Simulation summary

RbNaPb2Se3 (rubidium sodium lead selenide) (space group P-1)
functional: r2SCAN
formation enthalpy: -0.93 eV atom⁻¹

CrMo2O5 (chromium molybdenum oxide) (space group P-1)
functional: r2SCAN+U
formation enthalpy: -2.05 eV atom⁻¹

epsilon-Fe2N-type W2C
functional: r2SCAN
formation enthalpy: 0.01 eV atom⁻¹
observed: W2C (phase not stated): formation enthalpy -6.3 kcal/mol (298 K, combustion calorimetry)

β-Ca3Al2N4
functional: PBE
formation enthalpy: -1.10 eV atom⁻¹

FeOF (space group Pbca)
functional: r2SCAN+U
formation enthalpy: -2.06 eV atom⁻¹

CoFeF6 (cobalt iron fluoride) (space group P-1)
functional: r2SCAN+U
formation enthalpy: -2.37 eV atom⁻¹

RuNbO4 (ruthenium niobium oxide) (space group Pc)
functional: r2SCAN
formation enthalpy: -2.12 eV atom⁻¹

Nb2RuIrGe2 (space group Pmc21)
functional: r2SCAN
formation enthalpy: -0.53 eV atom⁻¹

1H-CaAlSi
functional: PBE
formation enthalpy: -0.39 eV atom⁻¹

RbCuCl4 (rubidium copper chloride) (space group C2/c)
functional: r2SCAN+rVV10
formation enthalpy: -1.22 eV atom⁻¹

ScNiSi2 (scandium nickel silicide) (space group Immm)
functional: r2SCAN
formation enthalpy: -0.75 eV atom⁻¹

Pr4Mn3GeO12 (space group P21)
functional: r2SCAN+U
formation enthalpy: -2.93 eV atom⁻¹

NaSnF3 (space group R3c)
functional: rev-vdW-DF2
formation enthalpy: -2.56 eV atom⁻¹

YAg2BS4 (space group I-42m)
functional: r2SCAN
formation enthalpy: -0.88 eV atom⁻¹

PtGa intermetallic (space group P63/mmc)
functional: r2SCAN
formation enthalpy: -0.71 eV atom⁻¹
observed: PtGa (P213): formation enthalpy -115 kJ/mol (give or take 0.024, by direct synthesis calorimetry)

W4Re2C5 (tungsten rhenium carbide) (space group R-3m)
functional: r2SCAN
formation enthalpy: -0.10 eV atom⁻¹